Computed values

MACE-MPA-0 (machine-learned potential) gives ScTiP2 (R-3m) (at 20 GPa) a mean atomic volume of 14.7 Å3/atom. PBEsol predicts that Al5P2As2Sb (R3m) has a mean atomic volume of 23.0 Å3/atom. PBEsol gives the sodium silver fluoride NaAgF2 (P21/m) a mean atomic volume of 13.3 Å3/atom. r2SCAN gives fluorite-type PtAl2 (uniaxial strain ε = -2.4% along [111]) a mean atomic volume of 17.0 Å3/atom. As measured, unstrained PtAl2 (Fm-3m) has a volume of 17.20 Å³/atom (diffraction). LDA predicts that the sodium arsenide Na3As (P63/mmc) has a mean atomic volume of 23.3 Å3/atom. Experiment gives Na3As (P63/mmc) a volume of 25.17 Å³/atom (diffraction). PBEsol predicts that the gallium aluminum antimonide GaAl2Sb3 (C2221) has a mean atomic volume of 29.1 Å3/atom. PET-MAD-S 1.6 (machine-learned potential) gives chalcopyrite ZnSiAs2 (I-42d) a mean atomic volume of 21.5 Å3/atom. HSE06 gives scheelite ZrGeO4 (+0.75% isotropic strain within the (001) plane) a mean atomic volume of 10.5 Å3/atom. Measurements on unstrained ZrGeO4 (I41/a) find a volume of 10.41 Å³/atom (diffraction). WC predicts that scheelite LuNbO4 (I41/a) has a mean atomic volume of 11.7 Å3/atom. r2SCAN-L gives Cu2P (Fm-3m) a mean atomic volume of 13.7 Å3/atom. r2SCAN gives MgZn3Se2Te2 (P3m1) (at 8 GPa) a mean atomic volume of 23.7 Å3/atom. r2SCAN predicts that the indium gallium aluminum nitride In2Ga3AlN6 (P3m1) has a mean atomic volume of 12.6 Å3/atom.